Calculated properties

| formula | space group | case | functional | remark | result | experiment |
|---|---|---|---|---|---|---|
| Hf2Au | I4/mmm, #139 | r²SCAN geometry | r2SCAN + spin-orbit coupling | - | mean Fermi velocity 6.42 ×10⁵ m/s | - |
| amorphous InGaZnO4 (cooled at 270 K/ps) | - | O atom (bonded to 3 In and 1 Zn; 3.75 Å from the defect) at interstitial H (charge -1; as a hydroxyl; nearest metals Zn at 2.6 Å, Zn at 2.7 Å, Zn at 2.8 Å, In at 2.9 Å and In at 3.3 Å) | LAK on r2SCAN geometries | such values missed their lab check; a learned potential made the glass; metals trap two of the electrons, and in HSE06 such forms are almost never as stable as charge +1; includes a lasting rearrangement of the glass; the sign means little, as η is near 1 | quadrupole coupling C_Q of ¹⁷O 1.73 MHz | - |
| Si-substituted anatase TiO2 (1 Si on Ti sites per 8 formula units) | - | (001) film, 0% epitaxial strain, P-42m structure | DFT (PBEsol) | not checked against measurements | strain energy relative to the stress-free cell 0.0 meV per formula unit; mean in-plane stress (positive if tensile) 0.0 GPa | - |
| Gd-Nb co-doped m-ZrO2 (P21/c), 3.12 cat% Gd and 3.12 cat% Nb | - | cell and ions relaxed to zero stress, single Zr30GdNbO64 SQS cell | DFT (PBEsol) | not checked against measurements | energy relative to the polar Pca21 phase -48.4 meV per formula unit | - |
| Mg solute at the Σ5(210)[001] STGB in fcc Cu | - | A = 0.86 nm² per solute | r2SCAN meta-GGA | this method missed its lab check | segregation energy from a substitutional site in bulk Cu (negative if bound) (most stable site) -0.58 eV | - |
| Cu3Au-type LiAu3 | - | - | r2SCAN meta-GGA | - | lattice constant a 4.024 Å | a = 3.973 Å (diffraction) |
| N dangling bond bonded to two Si, close to the interface of Si3N4 on polar GaN faces | - | 2.7 Å into the amorphous Si3N4 from interface 1, the Ga face, (0001), of GaN against Si3N4, total charge 0, reaction: N• + H2 → N-H + H | HSE06 + transition-state theory with a kT/h prefactor | one path at one site in one model; the bonds that change differ from those named; the released atom ends up bonded, not free; not checked against measurements | log10 of the zero-point-corrected forward rate per second (at 125 °C) 8.7; log10 of the zero-point-corrected forward rate per second (at 400 °C) 10.6; log10 of the zero-point-corrected reverse rate per second (at 125 °C) -10.5; log10 of the zero-point-corrected reverse rate per second (at 400 °C) -0.7 | - |
| Sc2Ni2In | P4/mbm, #127 | r²SCAN geometry | r2SCAN + Boltzmann transport with a constant relaxation time | this method missed its lab check on Hall coefficients for a constant mean free path; so anisotropic that a polycrystal's value can lie far from the mean | ordinary weak-field Hall coefficient at 295 K (negative if electron-like) (field along a) -0.019 ×10⁻¹⁰ m³/C; ordinary weak-field Hall coefficient at 295 K (negative if electron-like) (field along c) -14.1 ×10⁻¹⁰ m³/C; ordinary weak-field Hall coefficient at 295 K (negative if electron-like) (averaged over directions) -4.71 ×10⁻¹⁰ m³/C | - |
| amorphous Ga-Zn-O with Ga:Zn = 5:1 | - | Ga atom (neighbours O at 1.79, 1.82, 1.89 and 1.90 Å; nearest metal Ga at 2.89 Å; 4.72 Å from the defect) at an O vacancy (charge +1; the missing O was bonded to 3 Ga; nearest metals Ga at 1.6 Å, Ga at 2.7 Å, Ga at 2.8 Å, Ga at 3.1 Å and Ga at 3.4 Å) | r2SCAN meta-GGA | a learned potential made the glass; this form is never the stable one in HSE06 | net s spin on the atom (in its PAW sphere) 0.001 electrons; net p spin on the atom (in its PAW sphere) 0.001 electrons; net d spin on the atom (in its PAW sphere) 0.000 electrons | - |
| beta-Ga2O3 (010) (clean surface) | - | Cl atom (bonded to 2 Ga of the surface) of the adsorbed product of the step MoO2Cl2 → MoO2Cl* + Cl*, coverage 0.73 × 10¹⁴ cm⁻² | HSE06 ΔSCF on r2SCAN+rVV10 geometries | not checked against measurements; the surface is metastable, as it has a lower form; the product may have lower forms | core-level Cl 2p3/2 binding-energy shift (relative to Cl bonded to Mo in gaseous MoO2Cl2) -1.12 eV | - |
| amorphous In-Ga-O with In:Ga = 1:1 | - | In atom (bonded to 6 O at 2.13 to 2.24 Å), no defects, quench #1 | HSE06 on r2SCAN geometries | such values missed their lab check, which had only other elements; a learned potential made the glass | quadrupole coupling C_Q of ¹¹⁵In -66 MHz | - |
| two-atom system of uncharged Ne and Fe in free space | - | lowest-energy state found, with respect to the isolated atoms | scalar-relativistic MP2 | not checked against measurements | interaction energy (0.15 Å apart) 9015.4 eV; interaction energy (0.2 Å apart) 5120.3 eV; interaction energy (0.25 Å apart) 3197.3 eV; interaction energy (0.3 Å apart) 2152.1 eV; interaction energy (0.35 Å apart) 1499.5 eV; interaction energy (0.4 Å apart) 1029.7 eV | - |
| phosphosilicate glass with one P to eight Si (modelled as Si32P4O74) | - | one triplet O2 molecule, at one cell's lowest site, centred 3.09 Å from the nearest atom of the undisturbed glass, closest contact O to O 3.09 Å | rev-vdW-DF2 on r2SCAN+rVV10 geometries | not checked against measurements; the glass is a bond-switching model; the search can miss sites where the gas takes an electron or reacts | solution energy (from the free gas, negative if bound) -0.26 eV | - |
| homoepitaxial Ir adatom layer on Ir(111) | - | surface cell area 1.03 nm² | r2SCAN+rVV10//rev-vdW-DF2 | not checked against measurements; lies above a mixture of thinner and denser layers in rev-vdW-DF2 | mean formation energy per adsorbate (3.9 per nm², against Ir(s)) 1.20 eV; mean formation energy per adsorbate (5.8 per nm², against Ir(s)) 0.99 eV; mean formation energy per adsorbate (7.8 per nm², against Ir(s)) 0.71 eV; mean formation energy per adsorbate (9.7 per nm², against Ir(s)) 0.57 eV; mean formation energy per adsorbate (11.6 per nm², against Ir(s)) 0.37 eV; mean formation energy per adsorbate (13.6 per nm², against Ir(s)) 0.21 eV | - |
| gas-phase reaction GaH2(SMe) → GaH2 + SMe | - | - | r2SCAN-D4//PBE0-D3(BJ) | not checked against measurements | bond dissociation enthalpy at 298 K 337.8 kJ/mol | - |
| SnF4 (001) | - | reaction Sn* + 4 F* + 4 Al(CH3)3(g) → Sn vacancy + Sn(CH3)4(g) + 4 AlF(CH3)2(g) at a top Sn atom (originally bonded to 6 F), 1.65 nm² surface cell | r2SCAN+rVV10 | this method missed its lab check on which materials etch | overall reaction energy per atom removed -0.78 eV | - |
| loss of O⁻ from ReO2Cl2 on gas-phase electron attachment to leave neutral ReOCl2 | - | - | CCSD(T)//ωB97X-D3(BJ) | not checked against measurements; some of this molecule's thresholds have a large triples correction | thermochemical threshold energy at 0 K 4.27 eV | - |
| clean C54-TiSi2(001) surface | - | reaction Hf(NEtMe)4 → Hf(NEtMe)3* + NEtMe* (with further changes of bonds; Hf(NEtMe)4 = tetrakis(ethylmethylamido)hafnium), surface cell area 1.57 nm², p = 10 Pa | transition-state theory on rev-vdW-DF2//r2SCAN+rVV10 | this method missed its lab check on sticking probabilities; includes a rearrangement of the surface; its electronic state is in doubt; other bonds change too; the saddle may be that of another motion; the slab has a lower form | log10 of the rate constant of the reaction from the adsorbed state in s⁻¹ (250 °C) 9.7 | - |
| SiH2I2 adsorbed on bare Si0.5Ge0.5(100), with buckled dimers (p(2×2)) | - | coverage 0.82 per nm², reacted: split into SiH2I (on Ge and Si) and I (on Si), 1 I-Si bond opened | rev-vdW-DF2//r2SCAN+rVV10 | the same calculation in r2SCAN+rVV10 missed its lab check; one random arrangement of the alloy; other products may be lower | reactive adsorption energy from the gas (negative if exothermic) -2.42 eV | - |
| HF attack on a Si(SiH3)2(OH)-GeH3 cluster representing SiGe with Si–Ge bond rupture in aqueous medium | - | 3 added explicit waters, c(etchant) = 1 mol/L, along the associative path | ωB97M-V/SMD//B3LYP-D4 | this method missed its lab check; in ωB97M-V/SMD it lies below a neighboring minimum, so is no barrier from that side | Gibbs energy of the third transition state relative to the separated reactants (2 H transfers, 25 °C) 60.9 kJ/mol | - |
| SiC | P63mc | 4H polytype, in shear on (0001) along [2-1-10], other stresses relaxed | HSE06 on r2SCAN geometries | on a coarse k-mesh that may miss the band edges | band gap (at r2SCAN's highest stress) 0.31 eV | - |
| clean Ru(0001) surface | - | band of the C-H stretch of CH3 bonded to N (the lower in wavenumber of 2 such; 2 modes per cell) at the reacting site before the step NMe2* + H* → HNMe2 (earlier: HNMe2 dissociates at a bond to H), cell area 1.0 nm² | rev-vdW-DF2 | not checked against measurements | infrared intensity (per cell, field normal to the surface) 14 km/mol | - |
| reactant complex of the gas-phase reaction Ru(C2H5)Cp(CO) + Si(OH)(NH2)3 → RuH(OSi(NH2)3)(C2H5)Cp(CO) | - | singlet; second reactant: a molecular model of a silanol on nitride; surface modeled: silicon nitride | PW6B95-D3(BJ)//ωB97X-D3(BJ) | not checked against measurements | enthalpy at 298 K relative to the separated reactants -53.6 kJ/mol | - |
| reaction SiO* → O* + Si* on Ru/Si-terminated CsCl-type RuSi(110) | - | - | harmonic transition-state theory on r2SCAN+rVV10//rev-vdW-DF2 | the same calculation in rev-vdW-DF2 missed its lab check on barriers | log10 of the backward rate constant in s⁻¹ (300 °C, per site at unit coverages) 8.0; log10 of the reaction probability per collision from the gas (300 °C) 0.0 | - |
| C vacancy near the interface of SiO2 on 4H-SiC(11-20) | - | 4H-SiC region, 3.8 Å from interface no. 2, 4 Si in the site's first coordination shell | TASK | one site in one model; a metastable level in HSE06; includes a wider rearrangement of the stack; the same calculation in HSE06 missed its lab check | transition level above valence band of 4H-SiC (0/-1) 2.77 eV | - |
| R-stacked bilayer H-MoTe2 along the AbA BcB → AbA CaC sliding path | - | compressed along the stacking direction at 8 GPa, stacking written bottom first, anions in caps | optB86b-vdW | not checked against measurements; sensitive to the choice of valence shells | sliding barrier 94.20 meV per unit cell; sliding barrier per area 8.787 meV/Å²; peak interlayer shear stress 2158 MPa | - |
| intermediate in the gas-phase exchange of ligands between Rh(CH2CHCH2)3 and BH3 to give RhH(CH2CHCH2)2 and BH2CH2CHCH2 | - | on the singlet surface, new bonds made with the old ones still present | ωB97X-D3(BJ) | - | Rh-C distance (bond that the reaction breaks) 2.30 Å; Rh-C Mayer bond order (bond that the reaction breaks) 0.91; B-H distance (bond that the reaction breaks) 1.33 Å; B-H Mayer bond order (bond that the reaction breaks) 0.51; Rh-H distance (bond that the reaction forms) 1.69 Å; Rh-H Mayer bond order (bond that the reaction forms) 0.41 | - |
| hydroxylated (101) face of α-cristobalite (SiO2) bearing 4.9 Q³ silanols per nm² | - | etch step (*O)3Si(OCH3) + HCl(g) → (*O)2SiCl(OCH3) + *OH (HCl breaking the Si-O back bond), 1.63 nm² surface cell | transition-state theory on HSE06-D3(BJ)//r2SCAN+rVV10 | r2SCAN+rVV10 missed its lab check on barriers | log10 of the rate of crossing the barrier in s⁻¹ (from the gas at 1 Torr, per free site, 25 °C) -19.6; log10 of the rate of crossing the barrier in s⁻¹ (from the gas at 1 Torr, per free site, 250 °C) -10.2; log10 of the rate of crossing the barrier in s⁻¹ (from the gas at 1 Torr, per free site, 600 °C) -5.1; log10 of the rate constant of crossing the barrier in s⁻¹ (from the adsorbed state, 25 °C) -17.1; log10 of the rate constant of crossing the barrier in s⁻¹ (from the adsorbed state, 250 °C) -4.4; log10 of the rate constant of crossing the barrier in s⁻¹ (from the adsorbed state, 600 °C) 2.4 | - |
| Pd2Al3 | P-3m1, #164 | no deviation from stoichiometry | PBEsol + transition-state theory with r2SCAN vibrations | the same calculation in r2SCAN missed its lab check on diffusion in compounds; a lower path may exist | Arrhenius activation energy at 300 °C of the net-transport (not tracer) diffusivity of Al (in the basal plane) 1.34 eV; log10 of the net-transport (not tracer) diffusivity of Al in cm²/s at 100 °C (in the basal plane) -18.8; log10 of the net-transport (not tracer) diffusivity of Al in cm²/s at 300 °C (in the basal plane) -12.5; log10 of the net-transport (not tracer) diffusivity of Al in cm²/s at 400 °C (in the basal plane) -10.8 | - |
| the reaction Co(EtCp)* → Co(cyclo[C(CHCH3)CHCHCHCH])* + H* on Co(0001) | - | - | optB88-vdW//rev-vdW-DF2 | this method puts whole depositions too far uphill | reaction energy (each species adsorbed separately) 0.35 eV | - |
| gas-phase reaction Sn(Me-amd)2 → Sn(Me-amd) + Me-amd | - | Me-amd: N,N'-dimethylacetamidinato | ωB97M(2)//PBE0-D3(BJ) | not checked against measurements | bond dissociation enthalpy at 298 K 309.4 kJ/mol | - |
| amorphous In-Ga-Zn oxide (In:Ga:Zn = 1:3:6) | - | Ga atom (neighbours O at 1.75, 1.76 and 1.77 Å; nearest metal Zn at 3.01 Å; 2.41 Å from the defect) at an O vacancy (charge +2; the missing O was bonded to 2 Ga and 2 Zn; nearest metals Zn at 2.4 Å, Ga at 2.4 Å, Zn at 2.5 Å, Ga at 3.0 Å and Zn at 3.1 Å) | r2SCAN meta-GGA | such values missed their lab check; a learned potential made the glass | quadrupole coupling C_Q of ⁷¹Ga 66.4 MHz; field-gradient asymmetry η 0.08 | - |